Computed values

With HSE06, we obtain for a Ga3AlBAs5(010) slab [#8] (5.8 Å thick film) an ionization potential (IP) of 5.50 eV.

With r2SCAN, we obtain for a neutral Y vacancy defect (12-fold site) in Y3Ru3Ga8 [#12] (28-atom simulation cell) a DOS near EF (about ±0.4 eV) of 0.553 states/eV per atom.

Calculations on RuS [#129] with vdW-DF2 yield a volume of 20.6 Å³/atom.

With SevenNet-0 (machine-learned potential), we obtain for La2Bi2O4TeSe [Pm] a bulk elastic modulus of 58 GPa.

Calculations on Cr4SbSe8 [R-3m] with r2SCAN yield a DOS near EF (about ±0.4 eV) of 0.376 states/eV per atom, a spin polarization near the Fermi level of 72.82 % and a largest local magnetic moment (spin contribution) of 3.234 Bohr magnetons.

Calculations on Cu at the Ni position in NiRhF6 [#148] (1 out of 4) with PBEsol yield a DOS near EF (about ±0.4 eV) of 0.682 states/eV per atom, a spin polarization near the Fermi level of -44.60 %, a total spin moment ms of the cell of 10.93 Bohr magnetons and a largest local magnetic moment (spin contribution) of 1.744 Bohr magnetons.

Calculations on ordered Ca2Pt4Al2.75Ga0.25Si [#44] with rev-vdW-DF2 yield a DOS near EF (about ±0.4 eV) of 0.483 states/eV per atom.

With HSE06, we obtain for a neutral Ca antisite on the Al site (next to 2 Al and 4 Ir) in Ca2Ir2Al3 [#12] (pure-element reservoirs, 28-atom supercell) (remark: doubtful: it includes the strain energy of another functional's geometry) a defect formation enthalpy ΔHf of 2.46 eV.

With HSE06, we obtain for Cd at the Ti position (7-fold site) in Ti3B4 [#12] (1 out of 15) a DOS near EF (about ±0.4 eV) of 0.248 states/eV per atom.

With N12-SX, we obtain for FeNiTi2O6 [#146] a net magnetic moment μ of 0.60 μB per atom.

With TM, we obtain for ordered Cs0.5Rb0.5CdSb [#99] a DOS near EF (about ±0.4 eV) of 0.117 states/eV per atom.

With HSE06, we obtain for an ordered TaW0.2Mo0.8(110) slab [#123] (6.8 Å thick film) a calculated bandgap of 0.00 eV.

With PBEsol, we obtain for a ScAgTe2(001) slab [#113] (9.1 Å thick film) a calculated bandgap of 1.26 eV.

Calculations on Nb substituting for Ta (site 2 of 2) in Ta3W4Mo [P4/mmm] (1 in 12) with r2SCAN yield a DOS near EF (about ±0.4 eV) of 0.530 states/eV per atom.

With HSE06, we obtain for a Sc2PBi(11-20) slab [#194] (3.8 Å thick film) a calculated bandgap of 1.40 eV.

Calculations on Fe5Ni4Ir2Ga [#1] with HSE06 yield a DOS near EF (about ±0.4 eV) of 0.287 states/eV per atom, a spin polarization near the Fermi level of -24.20 % and a largest local magnetic moment (spin contribution) of 3.369 Bohr magnetons.

With PBEsol, we obtain for the (100) surface of SrTe2 [I4/mcm] (6.9 Å film) an electron affinity of 3.91 eV.

With r2SCAN, we obtain for a CaRhNiSi2(100) slab [#119] (5.9 Å thick film) a calculated bandgap of 0.00 eV.

With PBEsol, we obtain for Se at the Te position in Rb2ZnTe2 [#72] (1 out of 12) a substitutional energy of -0.37 eV.

With PBEsol, we obtain for Ti3MoCo2 [#123] a DOS near EF (about ±0.4 eV) of 0.929 states/eV per atom.

Calculations on a neutral Pb interstitial in Pb2CdSSe2 [I4mm] (30-atom cell, from the pure elements) with MS-B86bl (remark: doubtful: it includes the strain energy of another functional's geometry) yield a defect formation enthalpy ΔHf of 3.07 eV.

With rVV10, we obtain for a 2D sheet of Hf2TaSe6 [#148] (1-layer) a cleavage energy Ecl of 0.43 J m⁻².

Calculations on ZnTe [Pmmn] with MACE-MPA-0+D3(BJ) (machine-learned potential) yield a heat of formation of -0.28 eV/atom. In the lab, ZnTe (F-43m) shows a formation enthalpy of -119 kJ/mol (at 298 K).

Calculations on a sheet of ZrTiSe4 [C2/m] (1 layer) with r2SCAN+D3(BJ) yield a cleavage energy Ecl of 0.39 J m⁻².

With r2SCAN+D4, we obtain for ordered CdSe0.5Te0.5 [#129] (remark: doubtful: it includes the strain energy of another functional's geometry) a heat of formation of -0.50 eV/atom.

Calculations on CsCuTiSe3 [#11] with r2SCAN yield an avg. distance from Cs to its 6 NNs of 3.599 Å.

With HISS, we obtain for the (100) surface of HPN2 [P212121] (7.0 Å film) a calculated smallest direct gap of 3.602 eV.

Calculations on LiGaSe2 [I-42d] with r2SCAN yield a volume of 23.3 Å³/atom. As measured, LiGaSe2 (Pna21) has a volume of 22.98 Å³/atom (diffraction).

With HSE06, we obtain for La3Pd3PtGa4 [#44] a volume of 21.6 Å³/atom.

Calculations on a neutral In-on-Al antisite in InAlSe3 [Cmc21] (30-atom cell) with DD-r2SCANH yield a calculated widest band gap in the vicinity of the Fermi level of 2.342 eV and a calculated ε(lowest unoccupied) − ε(highest occupied) of 2.342 eV.

Calculations on CrIrAl2 [#225] with r2SCAN yield a bulk elastic modulus of 180 GPa.

With HSE06, we obtain for SnBi3AsS7 [Cm] (remark: doubtful: it includes the strain energy of another functional's geometry) a mixing energy relative to SnBi4S7 and SnAs4S7 in the Cm structure of 18.42 meV per atom.